Calculated properties

formula & space group & case & functional & remark & result & experimental value \\
\hline
CrSn12 & Im-3 & - & r²SCAN & - & lowest optical-branch frequency at the BZ center (negative for an imaginary mode) 37.59 cm⁻¹ & - \\
orthorhombic TiZr$_3$O$_8$ & Cmmm & - & PBEsol & - & Debye temperature from elastic wave velocities 634.2 K & - \\
hexagonal PbS$_2$ (lead(IV) sulfide) & P6$_3$mc & - & LDA (VWN) & - & calculated VBM–CBM gap 0.00 eV & - \\
HgZn3S3Te & R3m & on the lattice of PbZn3S3Te & PBEsol & - & calculated VBM–CBM gap 0.00 eV & - \\
C6H5ClN2 & P-1 & - & r²SCAN+D3(BJ) & - & average volume per atom 11.3 A^3/atom & volume 12.61 Å³/atom (123 K, diffraction) \\
orthorhombic In$_4$B$_3$P$_7$ & Imm2 & - & r²SCAN & - & average volume per atom 18.7 A^3/atom & - \\
CSe2 & P42/mnm & at 0.5 GPa & PBEsol+D3(BJ) & - & bulk elastic modulus 18 GPa & - \\
tetragonal NiPb$_3$N$_2$O & P4/mmm & - & PBEsol & - & magnetic moment per atom 0.08 μB per atom & - \\
RaAs2O6 & P-31m & - & TPSS & doubtful: it includes the strain energy of another functional's geometry & formation energy per atom -1.74 eV per atom & - \\
orthorhombic CuPdCo$_6$ & Pmm2 & - & PBEsol & - & formation energy per atom 0.06 eV per atom & - \\
TmAgTe₂ & No. 166 & - & MACE-MPA-0 (machine-learned potential) & - & elastic stiffness c44 3.32 GPa; ν$_H$ 0.399 & - \\
monoclinic NiPtCoFe & P2/m & (100)-plane biaxial strain: +2%, cell clamped out of plane & PET-OMat-S (machine-learned potential) & - & strain energy per atom 13.39 meV/atom; mean in-plane normal stress in the tension-positive convention 8.228 GPa & - \\
monoclinic In$_3$Cs$_2$I$_2$Br$_3$ & C2/m & - & LAK & - & average electron effective mass 0.98 m_e & - \\
monoclinic Ga$_2$Ag$_2$STe$_3$ & Pm & P1 configuration, 50% heteroatomic pairs & LDA & doubtful: it includes the strain energy of another functional's geometry & energy relative to the C2 ordering 98.31 meV/atom & - \\
hexagonal AlHf$_4$C$_3$ & P6$_3$/mmc & (11-20) in-plane biaxial strain of +1% & MACE-MPA-0 (machine-learned potential) & - & average volume per atom 14.8 A^3/atom & - \\
orthorhombic CuMo & Pmma & - & PBEsol & - & electronic density of states near the Fermi level (within about 0.2 eV) 0.738 states/eV per atom; ⟨v$_F$⟩ 3.776 10⁵ m/s & - \\
trigonal Cd$_3$MgSSe$_3$ & P3m1 & (0001) in-plane biaxial strain of -4.5% & r²SCAN+rVV10 & - & average volume per atom 25.7 A^3/atom & - \\
orthorhombic PtFe$_3$ & Immm & - & PBEsol & - & lowest optical-branch frequency at the BZ center (negative for an imaginary mode) 108.0 cm⁻¹ & - \\
Ca4ZnCu5In2 & Amm2 & on the lattice of Ca4ZnCu5Al2 & HSE06 & - & calculated VBM–CBM gap 0.00 eV & - \\
tetragonal GeO$_2$ (germanium dioxide) & I4/m & - & optPBE-vdW & doubtful & m$_h$* (harmonic average over directions) 6.003 m_e & - \\
L10 CoPt & P4/mmm & - & LDA & - & magnetic moment per atom 1.04 μB per atom & net moment 1.2 μB/atom \\
hexagonal YbRbS$_2$ & P6$_3$/mmc & - & SCAN+rVV10 & - & average volume per atom 25.7 A^3/atom & YbRbS2 (R-3m): volume 26.11 Å³/atom (293 K, diffraction) \\
trigonal Ag$_2$CaBaAs$_2$ & P-3m1 & +1.5% uniaxial deformation along [11-20], cell otherwise fixed & LDA & doubtful: the gap is so narrow that the bands may be crossed or inverted & calculated VBM–CBM gap 0.03 eV & - \\
trigonal Nb$_2$C (diniobium carbide) & P-3m1 & under +1.2% shear between [1-100] and [11-20] & PBEsol & - & calculated VBM–CBM gap 0.00 eV & unstrained NbC0.5 (alloy, orthorhombic): band gap 0 eV (a metal, no gap) \\
hexagonal AlPtZr & P-62m & - & PBEsol & - & length of lattice vector a 7.026 Å; unit-cell parameter c 3.675 Å; D$_{calc}$ 9.934 g/cc; average nearest-neighbor distance 2.672 Å & - \\
tetragonal SnAlMn & P4/nmm & parallel spins & HSE06 & - & electronic density of states near the Fermi level (within about 0.4 eV) 0.320 states/eV per atom; near-E$_F$ spin polarization -35.69 %; largest local magnetic moment (spin contribution) 3.475 μB & - \\
Lu2ScAlO6 & C2/m & - & SCAN & - & average electron effective mass 0.57 m_e & - \\
orthorhombic PdCs$_2$Te$_2$ & Immm & - & OFR2 & doubtful: it includes the strain energy of another functional's geometry & formation energy per atom -0.90 eV per atom & - \\
cubic GaRuMnNb & F-43m & (001)-plane biaxial strain: -4.5%, cell clamped out of plane & r²SCAN+rVV10 & - & magnetic moment per atom 0.24 μB per atom & - \\
tetragonal Zr$_4$Sr$_3$BaO$_{12}$ & P-42m & (001) in-plane biaxial strain of -0.5% & rigid-ion Morse (force field) & - & average volume per atom 14.2 A^3/atom & - \\
monoclinic C$_{18}$H$_{10}$Cl$_2$N$_2$O$_4$ & P2$_1$/c & - & rVV10 & - & lowest optical-branch frequency at the BZ center (negative for an imaginary mode) 23.74 cm⁻¹ & - \\
antifluorite dimagnesium carbide & - & (001) in-plane biaxial strain of -0.75% & PBEsol & - & m$_h$* (harmonic average over directions) 0.669 m_e; strain energy per atom 1.393 meV/atom; mean in-plane normal stress in the tension-positive convention -2.228 GPa & - \\